In the lab, Cu2GeS3 (Cc) shows a formation enthalpy of -214 kJ/mol (by electromotive force measurements). At the r²SCAN level, monoclinic copper germanium sulfide shows a formation energy per atom of -0.4 eV per atom. At the vdW-DF3-opt2 level, NaLiO [P63/mmc] shows a cell volume per atom of 11 Å^3/atom. At the r²SCAN level, LiZr2PTe2 [R-3m] shows a D_calc of 5.83 g/cc, a decomposition energy (negative if stable) of -55 meV atom⁻¹, an energy of cohesion of 4.81 eV per atom and a DOS at EF of 0.28 per eV per atom. At the G₀W₀@r2SCAN (with r2SCAN's spin-orbit coupling added) level, SrSnGeSe4 [Ama2] shows a theoretical smallest direct gap from G0W0 with spin-orbit coupling of 2.26 eV and a theoretical G₀W₀+SOC gap difference Eg(direct) − Eg(fundamental) of 0.12 eV. According to r2SCAN+rVV10, Li4AgCl5 [C2/m] has a cell volume per atom of 18 Å^3/atom. In the lab, La2GeI2 (P-3m1) shows a volume of 37.29 Å³/atom (diffraction). According to PBE, La2GeI2 [P-3m1] has a cell volume per atom of 41 Å^3/atom. In experiments on Se2Br2 (Aea2), the volume is 31.48 Å³/atom (diffraction). At the r2SCAN+rVV10 level, diselenium dibromide (Se2Br2) [Pbcn] shows a cell volume per atom of 32 Å^3/atom. According to PBEsol, of the electrons alone, at long wavelengths, zircon-type terbium arsenate has an optical birefringence of 0.129 and a refractive index of 1.907. At the LDA level, HfMnB4 [Cmmm] shows a TDDFT reflectance at 58.4 nm of 33.8 %, a TDDFT reflectance at 30.4 nm of 1.6 %, an attenuation length at a wavelength of 58.4 nm from time-dependent DFT of 7.2 nm and an attenuation length at a wavelength of 30.4 nm from time-dependent DFT of 12.8 nm. At the HSE06 level, WMo2Te2O15 [P1] shows a theoretical energy gap of 3.0 eV. According to r2SCAN+rVV10, cesium silver antimony iodide double perovskite has a theoretical smallest direct gap of 1.65 eV. According to r2SCAN+rVV10, PbSnBr2 [R-3m] has a formation energy per atom of -0.3 eV per atom. According to PBEsol, quasi-harmonic to first order, Ti2AlB2 [Cmmm] has a direction-averaged linear CTE at 300 K from PBEsol of 7.4 10⁻⁶/K, a PBEsol mean coefficient of linear thermal expansion (CLTE) between 300 and 1000 K of 9.0 10⁻⁶/K and a thermodynamic Gruneisen parameter γth from PBEsol at T = 300 K of 1.39. At the the Wannier-Mott model (on r2SCAN's masses and permittivity) level, Zn2PI [P-4m2] shows an exciton Bohr radius (Wannier-Mott model) of 31.2 Å and an Eb (Wannier-Mott) of 0.034 eV. According to r²SCAN, Y2Zr3O9 [P1] has a D_calc of 5.66 g/cc and an energy of cohesion of 7.45 eV per atom. At the PET-OMat level, Li3NiUO5 [Cm] shows a temperature derivative of pressure at constant volume and 300 K from a machine-learned interatomic potential of 3.65 MPa/K. At the r2SCAN+rVV10 level, BaSbO3 [R-3] shows a lowest zone-center optical phonon frequency of 17 cm^-1, a highest optical phonon frequency for q → 0 including the nonanalytic term of 613 cm^-1 and an average frequency ω_avg of the polar lattice vibrations of 139 cm^-1. According to anisotropic Eliashberg theory in PBEsol, La3Bi [Pm-3m] has a critical temperature within the anisotropic Migdal–Eliashberg formalism of 4.6 K. At the r2SCAN+rVV10 level, La4Th [R-3m] shows a theoretical energy gap of 0.0 eV. According to PBEsol, TlZrS2 [R-3m] has a D_calc of 6.62 g/cc and a DOS at EF of 0.49 per eV per atom. At the HSE06+D3 level, Na3O(CN) [P4mm] shows a formation energy per atom of -0.8 eV per atom. At the r²SCAN level, SrIr2Si2 [I4/mmm] shows a cell volume per atom of 18 Å^3/atom. At the HSE06 level, Ca2RhH5 [I4mm] shows a theoretical energy gap of 1.4 eV. At the r²SCAN level, NaSrCoH4 [I-4m2] shows a cell volume per atom of 13 Å^3/atom. According to PBEsol, LiAg6In [Fm-3m] has a D_calc of 9.43 g/cc and a DOS at EF of 0.25 per eV per atom. According to r²SCAN, BaCd2Ge2 [I4/mmm] has a D_calc of 6.71 g/cc, a decomposition energy (negative if stable) of -11 meV atom⁻¹, an energy of cohesion of 2.81 eV per atom and a DOS at EF of 0.17 per eV per atom. At the Boltzmann equation in r2SCAN level, Dy2OS2 [Pnma] (temperature: 300) shows a mean phonon thermal conductivity at 300 K calculated with the r2SCAN functional of 4.36 W/(m K), a lowest principal lattice thermal conductivity at 300 K from the phonon Boltzmann equation with r2SCAN force constants of 2.30 W/(m K), a ratio of maximum to minimum directional lattice thermal conductivity at 300 K from the Boltzmann transport equation with the r2SCAN functional of 3.03, a mode-averaged phonon linewidth normalized by frequency at 300 K with the r2SCAN meta-GGA of 1.5 % and a Wigner coherence term as a fraction of the total lattice thermal conductivity at 300 K (r2SCAN, Boltzmann transport) of 3 %. According to r²SCAN, Mg3ZnO4 [I4/mmm] has an electron density-of-states effective mass of 0.34 m₀, a smallest principal value of the conduction-band effective mass tensor of 0.33 m₀, an effective electron mass mn* in the direction of largest mass of 0.36 m₀, an energy of the next band above the CBM at the same k-point, relative to the CBM of 4.75 eV, a DOS effective mass md* for holes of 3.21 m₀ and an effective hole mass mh* along the direction of smallest mass of 0.57 m₀. According to r²SCAN, Na2(BF4)(BH4) [P-42m] has a D_calc of 1.87 g/cc, a decomposition energy (negative if stable) of 26 meV atom⁻¹ and an energy of cohesion of 4.04 eV per atom. At the r2SCAN+rVV10 level, zinc-blende aluminum phosphide shows a net magnetic moment μ of 0.0 μB/atom. At the r²SCAN level, La2BeSi3 [P-6m2] shows a net magnetic moment μ of 0.0 μB/atom. At the r²SCAN level, AgCrGeS4 [C2/m] shows a formation energy per atom of -0.6 eV per atom.